Calculated properties

Task: estimate the DFT-PBE result for Ga3Al (P4/mmm) (remark: doubtful).
Answer: average Fermi velocity 11.62 10⁵ m/s

Task: estimate the DFT-PBEsol result for Hf2GeSiO8 (I-4).
Answer: theoretical band gap 4.30 eV

Q: What does DFT (LDA) give for TiTaAl6 (Cmmm) (+1.5% (001) biaxial strain)?
A: The electronic DOS in a window of about ±0.2 eV centered on the Fermi energy is 0.293 states/eV per atom, the E(ε) − E(0) is 6.729 meV atom⁻¹ and the average in-plane stress (tensile positive) is 4.757 GPa.

Task: estimate the GW (G₀W₀@PBE) result for c-BN.
Answer: theoretical band gap 6.06 eV
In the lab, BN (F-43m) shows a band gap of 6.4 eV (zincblende, 300 K).

Task: estimate the rev-vdW-DF2 result for TeCrO6 (Amm2).
Answer: electronic DOS in a window of about ±0.2 eV centered on the Fermi energy 0.223 states/eV per atom

Q: What does DFT-PBE give for Sn2GeSi4 (R3m) (-0.5% (0001) biaxial strain)?
A: The electronic DOS in a window of about ±0.4 eV centered on the Fermi energy is 0.153 states/eV per atom, the E(ε) − E(0) is 0.607 meV atom⁻¹ and the average in-plane stress (tensile positive) is -0.627 GPa.

Task: estimate the DFT-PBEsol result for wurtzite AlN (P63mc) (with the lattice vectors of GaN).
Answer: second-order elastic constant C33 307.4 GPa, second-order elastic constant C44 103.0 GPa, Poisson's ratio (Voigt–Reuss–Hill average) 0.184, polycrystalline longitudinal sound velocity 9.982 km/s, vt (polycrystal) 6.214 km/s and Debye temperature (elastic) 907.0 K
When unstrained AlN (P63mc) is measured, the C44 is 124.6 GPa (single crystal, 300 K), the Poisson's ratio is 0.234 (polycrystal, ultrasonic) and the longitudinal speed of sound is 11 km/s. When unstrained AlN (hexagonal, P63mc) is measured, the Debye temperature is 950 K (from elastic constants, from polycrystalline elastic constants). When unstrained AlN (wurtzite, P63mc) is measured, the C33 is 395 GPa and the transverse speed of sound is 6333 m/s.

Task: estimate the optB88-vdW result for Sr2ZrRuO6 (P4/mbm).
Answer: average volume per atom 13.2 Å3/atom

Task: estimate the GW (G₀W₀@PBE) result for Hg3S2Te (C2) (+3.6% (100) biaxial strain).
Answer: theoretical band gap 1.25 eV

Task: estimate the DFT-PBEsol result for Li (Fm-3m) ((111) in-plane biaxial strain of +3%, no out-of-plane cell relaxation).
Answer: electronic DOS in a window of about ±0.2 eV centered on the Fermi energy 0.502 states/eV per atom, average Fermi velocity 8.012 10⁵ m/s, E(ε) − E(0) 3.978 meV atom⁻¹ and average in-plane stress (tensile positive) 0.931 GPa

Q: What does bond-order (force field) give for zinc-blende ZnTe (+1.5% (001) biaxial strain)?
A: The E(ε) − E(0) is 2.400 meV atom⁻¹ and the average in-plane stress (tensile positive) is 0.903 GPa.

Q: What does DFT-PBEsol give for rhombohedral Sb (R-3m) (+1.5% uniaxial strain along [0001], other dimensions held) (remark: doubtful: the k-mesh, or the interpolation on it, may be too coarse)?
A: The electronic DOS in a window of about ±0.2 eV centered on the Fermi energy is 0.087 states/eV per atom.

Task: estimate the PET-OMAD-S (machine-learned potential) result for TiTa5C6 (P-3m1).
Answer: lowest zone-center optical phonon frequency (negative if imaginary) 70.91 cm⁻¹

Q: What does PET-OMat-S (machine-learned potential) give for La3Sc3Tl2C2 (P-4m2) (+1.5% (001) biaxial strain)?
A: The average volume per atom is 24.3 Å3/atom.

Task: estimate the PBE+D3(BJ) result for As3InS3Se3 (R3m) (remark: doubtful: the gap is so narrow that the bands may be inverted).
Answer: electron band mass 0.19 m_0

Task: estimate the DFT-PBE result for LaFe2TiO6 (P3m1) (with the lattice vectors of LaLu2TiO6).
Answer: average nearest-neighbor distance 2.077 Å and average distance from the Fe site to the atoms in its nearest-neighbour shell 2.184 Å

Task: estimate the PET-OMAD-S (machine-learned potential) result for Ti4Ge3C (Pm).
Answer: ΔHf -0.26 eV atom⁻¹

Q: What does PW91 give for MgNiZn (Imma) (under 3 GPa pressure)?
A: The electronic DOS in a window of about ±0.2 eV centered on the Fermi energy is 0.425 states/eV per atom.

Task: estimate the MS2 result for LiVF3 (R-3).
Answer: magnetic moment 0.00 μB/atom

Task: estimate the DFT-r2SCAN result for Ga3AlP3Sb (Pmm2) (with the lattice vectors of Ga3AlAs3Sb).
Answer: average nearest-neighbor distance 2.485 Å and average distance from the P site to its 4 nearest neighbors 2.463 Å

Task: estimate the r2SCAN+D3(BJ) result for yellow InI3 (-3% (001) biaxial strain).
Answer: E(ε) − E(0) 3.590 meV atom⁻¹ and average in-plane stress (tensile positive) -0.454 GPa

Task: estimate the SevenNet-0+D3(BJ) (machine-learned potential) result for SrAl2HfO6 (Imm2) (-1.5% strain applied along the [100] axis).
Answer: E(ε) − E(0) 1.859 meV atom⁻¹ and uniaxial normal stress (compression negative) -3.884 GPa

Task: estimate the MACE-MPA-0 (machine-learned potential) result for Mn3Ag2Cu5 (P4/mmm).
Answer: Voigt–Reuss–Hill shear modulus 30.98 GPa, Hill Young's modulus EH 84.52 GPa, second-order elastic constant C11 142.6 GPa, second-order elastic constant C12 62.69 GPa, second-order elastic constant C13 107.8 GPa and second-order elastic constant C33 124.3 GPa

Task: estimate the DFT-PBE result for WCrO6 (Fm-3m) (remark: doubtful).
Answer: ΔHf -1.67 eV atom⁻¹